PET-OMAD-S (machine-learned potential) run on Ga5P3As2 (I-4m2) finished: V/N = 21.1 A^3/atom
MACE-MPA-0 (machine-learned potential) run on tetragonal zinc selenide (ZnSe) (I4/m) finished: V/N = 28.2 A^3/atom [expt.: ZnSe (F-43m): volume 22.55 Å³/atom (diffraction)]
optB88-vdW run on rhombohedral Pb2TeBr2 (R-3m) finished: V/N = 36.5 A^3/atom
GGA-PBEsol run on tetragonal CaZnCN (P4/nmm) finished: V/N = 12.0 A^3/atom
GGA-PBEsol run on rhombohedral potassium thallium lead chloride (KTlPb2Cl6) (R3) finished: V/N = 32.6 A^3/atom
HSE06 run on HfSnSi2O8 (I-4m2) finished: V/N = 10.6 A^3/atom
GGA-PBEsol run on triclinic SiGeSe4O12 (P-1) finished: V/N = 13.5 A^3/atom
PET-OMat-S (machine-learned potential) run on tetragonal Sr-Ca-Al compound SrCa2Al (P4/mmm) finished: V/N = 36.4 A^3/atom
r²SCAN run on cubic magnesium silicide (Mg2Si) (Fm-3m), +3% biaxial strain in the (110) plane finished: V/N = 22.2 A^3/atom [expt.: unstrained Mg2Si (Fm-3m): volume 21.22 Å³/atom (diffraction)]
r²SCAN+rVV10 run on tetragonal beryllium tin phosphide (BeSnP2) (I-42d) finished: V/N = 19.8 A^3/atom
PET-MAD-S 1.6 (machine-learned potential) run on WO2 (Fm-3m), at 5 GPa finished: V/N = 9.5 A^3/atom [expt.: WO2 (P21/c) at ambient pressure: volume 11.09 Å³/atom (diffraction)]
PET-OMat-S (machine-learned potential) run on rhombohedral lanthanum scandium indium nitride (La2Sc2InN5) (R3m) finished: V/N = 14.5 A^3/atom
r²SCAN run on monoclinic Ca6SeTe2S3 (C2) finished: V/N = 26.7 A^3/atom
GGA-PBEsol run on trigonal ordered Sn0.5Ge0.25Si0.25 (P3m1) finished: V/N = 27.7 A^3/atom
BEEF-vdW run on BeZnPb2As4 (I-4) finished: V/N = 26.4 A^3/atom
GGA-PBEsol run on hexagonal lanthanum scandium oxide (LaScO3) (P6_3/mmc) finished: V/N = 14.8 A^3/atom [expt.: LaScO3 (Pnma): volume 13.31 Å³/atom (diffraction)]
PET-OMat-S (machine-learned potential) run on tetragonal MgCdGe2As4 (I-4), at 1 GPa finished: V/N = 25.5 A^3/atom
GGA-PBEsol run on orthorhombic titanium tin oxide (TiSn3O8) (C222) finished: V/N = 13.2 A^3/atom
LDA run on tetragonal LuNiSiN (P4/nmm) finished: V/N = 12.4 A^3/atom
r²SCAN run on triclinic calcium vanadium oxide (Ca2V2O7) (P-1), +3% uniaxial strain along [010] finished: V/N = 13.4 A^3/atom
AM05 run on Tl4As3Bi (Amm2) finished: V/N = 33.1 A^3/atom
GGA-PBEsol run on K2AuSb (Cmcm) finished: V/N = 32.8 A^3/atom
HSE06 run on orthorhombic Ta-Ru-Pt-Cu compound TaRuPtCu (Pmmm) finished: V/N = 14.3 A^3/atom
r²SCAN run on orthorhombic zirconium oxide (ZrO2) (Pbca) finished: V/N = 13.4 A^3/atom [expt.: ZrO2 (P21/c): volume 11.73 Å³/atom (298 K, diffraction)]